Computed values

## CdSn3O4, nanosheet
SevenNet-0 (machine-learned potential) results
E_form: -1.19 eV atom⁻¹

## CuZrWO6 (P42nm)
PBEsol results
V/N: 11.5 Å³ per atom

## MoSSe, nanosheet, -1% biaxial strain in its plane
PBE+SOC results
remark: doubtful
E_vac − E_CBM: 3.53 eV

## tetragonal Y2GaN3 (I4/mmm)
r2SCAN results
remark: without LO-TO splitting
top zone-centre optical mode: 733 cm^-1

## tetragonal MnFeCo2 (P4/mmm)
MACE-MPA-0 (machine-learned potential) results
polycrystalline shear modulus in the Voigt-Reuss-Hill approximation: 93.81 GPa
polycrystalline Young's modulus (Hill): 242.2 GPa
ν_VRH: 0.291
polycrystalline longitudinal elastic wave velocity vl: 6.272 km s⁻¹
transverse elastic wave velocity in the polycrystal: 3.404 km s⁻¹
θD from elastic constants: 497.8 K

## scheelite strontium tungstate, at 5 GPa
PBEsol results
lattice constant a: 5.317 Å
lattice constant c: 11.52 Å
D_calc: 6.842 g/cm^3
nearest-neighbor distance averaged over all atoms: 1.901 Å
d_min(O–first shell): 1.782 Å
distance from O to its farthest first-shell neighbor: 1.782 Å
experiment: SrWO4 (H0_4 type, I41/a) at ambient pressure: a = 5.41, c = 11.92 Å; SrWO4 (scheelite, I41/a) at ambient pressure: density 6.35 g/cm³ (calculated from X-ray cell)

## tetragonal PbZnTe2 (P-4m2)
PBEsol results
remark: doubtful: the cell is unstable against strain in DFT
stiffness matrix element C11: 46.68 GPa
stiffness matrix element C12: 21.24 GPa
stiffness matrix element C13: 34.10 GPa
stiffness matrix element C33: 61.34 GPa
stiffness matrix element C44: -17.28 GPa

## rhombohedral ordered AlP0.2Sb0.8 (R3m)
PBE+D3 results
E_form: -0.20 eV atom⁻¹

## orthorhombic K4PbI6 (Pbam)
PBEsol results
distance from Pb to its farthest first-shell neighbor: 3.219 Å

## triclinic Hf2ZrSnO8 (P1), +0.8% uniaxial strain along [001]
HSE06@PBE results
calculated band-gap energy: 5.30 eV

## rhombohedral thallium arsenic selenide (R3m), at 1 GPa
MS2 results
calculated Eg (direct): 0.427 eV
experiment: Tl3AsSe3 (R3m) at ambient pressure: band gap 1.3 eV

## rhombohedral TaCr4C5 (R-3m), spins ferromagnetic
PBEsol results
maximum atom-resolved spin moment: 1.452 Bohr magnetons

## CdI2-type hafnium diselenide, -0.5% uniaxial strain along [11-20]
r2SCAN+rVV10 results
calculated band-gap energy: 0.75 eV
experiment: unstrained HfSe2 (P-3m1): band gap 1.1 eV

## hexagonal-diamond germanium (P6_3/mmc), +2% uniaxial strain along [11-20]
Tersoff (force field) results
V/N: 22.9 Å³ per atom
experiment: unstrained Ge (Fd-3m): volume 22.63 Å³/atom (298 K, diffraction)

## trigonal In5AlN6 (P3m1)
revPBE results
calculated Eg (direct): 0.167 eV

## RuNiAl2 (P4/mmm), +1.6% uniaxial strain along [001]
PBE results
remark: without LO-TO splitting
top zone-centre optical mode: 356 cm^-1

## rhombohedral yttrium indium oxide (R32)
PBEsol results
stiffness matrix element C33: 193.5 GPa
stiffness matrix element C44: 59.92 GPa

## rhombohedral AlBNAs (R3m), -2.25% biaxial strain in the (10-10) plane
PET-OMat-S (machine-learned potential) results
E_strain: 13.89 meV/atom
⟨σ∥⟩ (tension positive): -8.265 GPa

## tetragonal ordered Sc0.5Ga0.5N (P4/mmm), -0.5% biaxial strain in the (100) plane
PET-OMAD-S (machine-learned potential) results
E_strain: 0.886 meV/atom
⟨σ∥⟩ (tension positive): -2.628 GPa

## orthorhombic ordered Ge0.5Si0.5O2 (Cmmm), -1.5% biaxial strain in the (001) plane
PBEsol results
remark: without LO-TO splitting
top zone-centre optical mode: 903 cm^-1

## C14 ZrOs2, +2.4% biaxial strain in the (0001) plane
LAK results
average DOS within approximately ±0.4 eV of the Fermi level: 0.881 states/eV per atom

## YSc3O6 (R3), +2.4% uniaxial strain along [0001], other dimensions held
SevenNet-0+D3(BJ) (machine-learned potential) results
E_strain: 3.714 meV/atom
uniaxial stress (tension positive): 3.780 GPa

## CdSnO3 (C2/m), -3% biaxial strain in the (001) plane
PBEsol results
remark: doubtful
hole effective mass (harmonic mean over directions): 3.985 m0

## hexagonal Sn6SiO8 (P6_3mc), -0.8% biaxial strain in the (0001) plane
PBEsol results
V/N: 17.7 Å³ per atom
experiment: unstrained Sn6SiO8 (P63mc): volume 18.77 Å³/atom (diffraction)